At the DFT-HSE06 level, the (110) surface of KH in Fm-3m (15.9 Å film) shows a theoretical lowest direct bandgap of 3.864 eV.
At the TPSS level, CuGa2SiN4 in P-6m2 (remark: doubtful) shows a D(E) averaged from about 0.4 eV below to about 0.4 eV above EF of 0.173 states/eV per atom.
At the PBEsol0 level, Ti_Ge in scheelite GeO4Zr (substitution level 1/4) shows a theoretical maximum bandgap in the neighbourhood of the Fermi energy of 5.911 eV and a theoretical gap between the highest occupied and lowest unoccupied levels of 5.911 eV.
At the DFT (LDA) level, AgAu3 in Pm-3m shows a mean atomic volume of 16.5 Å³/atom.
At the DFT-PBE level, Ag_Cu in Al4CuTi in I-4m2 (substitution level 1/4) shows a D(E) averaged from about 0.4 eV below to about 0.4 eV above EF of 0.458 states/eV per atom.
According to DFT-PBEsol, a neutral Si vacancy in Ta3NbSi4C8 in I-4m2 (32-atom cell) has a D(E) averaged from about 0.4 eV below to about 0.4 eV above EF of 0.361 states/eV per atom.
According to DFT-PBE, the (111) surface of Pd in Fm-3m (18.2 Å film) has a work function of 5.22 eV. In experiments on it, the work function is 5.55 eV ((111) face).
According to DFT-r2SCAN, WMo in Ama2 has a ΔEf of 0.12 eV per atom.
According to DFT-PBE, S_As (site 1 of 3) in As2B3Sb in Cm (substitution level 1/12) has a theoretical gap between the highest occupied and lowest unoccupied levels of 0.168 eV and a theoretical maximum bandgap in the neighbourhood of the Fermi energy of 0.205 eV.
At the DFT (LDA) level, a (0001)-oriented GeSn surface in R-3m (7.2 Å slab, dangling bonds saturated with H) shows an EA of 4.62 eV.
According to DFT-PBEsol, a (0001)-oriented MoSn2 surface in P6222 (d_slab = 9.9 Å) has a mean nearest-neighbour distance of 2.757 Å, a film thickness t from the outermost nuclear positions of 7.646 Å and a min. internuclear distance of 2.673 Å.
At the DFT-r2SCAN level, a (010)-oriented MgO4Zn3 surface in Cm (d_slab = 6.5 Å) shows a theoretical energy band gap of 2.28 eV. Experimentally, Mg0.25Zn0.75O (alloy, wurtzite, P63mc) has a band gap of 3.8 eV (film, 300 K, optical absorption).
According to DFT (LDA), the (010) surface of ZrTi2N3 in Immm (4.4 Å film) has a D(E) averaged from about 0.2 eV below to about 0.2 eV above EF of 0.520 states/eV per atom.
According to DFT (LDA), Lu2Fe3NiB4C2 in C222 has a net magnetization of 0.30 μB per atom.
According to DFT-PBEsol, the (010) surface of NbW2SiGe5 in Cm (4.7 Å film) has a mean nearest-neighbour distance of 2.601 Å, a film thickness t from the outermost nuclear positions of 3.703 Å and a min. internuclear distance of 2.483 Å.
According to HSE06@PBE, a nanosheet of GaIn5Se6 in Cm (thickness 1 layer) (remark: doubtful) has an EA of 4.08 eV.